Calculated properties

| Formula | Symmetry | System | Functional | Remark | Formation energy per atom [eV per atom] | measured |
|---|---|---|---|---|---|---|
| HfTa2C2Si | P3m1 | - | r²SCAN | doubtful: it includes the strain energy of another functional's geometry | -0.65 | - |
| Ni2Cu2Al | I4/mmm | - | PBE | - | -0.27 | - |
| cubic SrHfO3 | - | - | PBEsol | - | -3.47 | SrHfO3 (Pnma): formation enthalpy -1784 kJ/mol, or -3.697 eV/atom (298 K, Kubaschewski's thermochemical tables) |
| InPO4 | P3121 | - | SevenNet-0 (machine-learned potential) | - | -2.01 | - |
| ordered Hg0.5Zn0.5S | P3m1 | ordered, space group P3m1, 12% unlike pairs | PET-OMat-S (machine-learned potential) | - | -0.43 | - |
| HfCoSi | F-43m | - | LDA | - | -0.65 | - |
| PbSiCSn | P3m1 | - | PBEsol | - | 0.53 | - |
| HfZr2VS8 | P3m1 | - | PET-OMat-S (machine-learned potential) | doubtful: it includes the strain energy of another functional's geometry | -1.33 | - |
| PbCr3Sn4O12 | Im-3 | - | PBE+U | - | -1.98 | - |
| Mg3Zn5O8 | Pm | - | PBEsol | - | -2.07 | - |
| Hf4NbN5 | I4/mmm | - | MACE-MPA-0 (machine-learned potential) | - | -1.66 | - |
| MoSnS2Se2 | - | free-standing 2D crystal | PBEsol | - | -0.37 | - |
| TaHf2S4Se2 | P-3m1 | - | optB88-vdW | doubtful: it includes the strain energy of another functional's geometry | -1.50 | - |
| In2GaN3 | P3m1 | - | PBEsol | - | -0.13 | - |
| Ba2HfSi2O8 | P4bm | - | LDA | - | -3.44 | - |
| Mn21B6Pb2 | Fm-3m | - | PBE | - | -0.03 | - |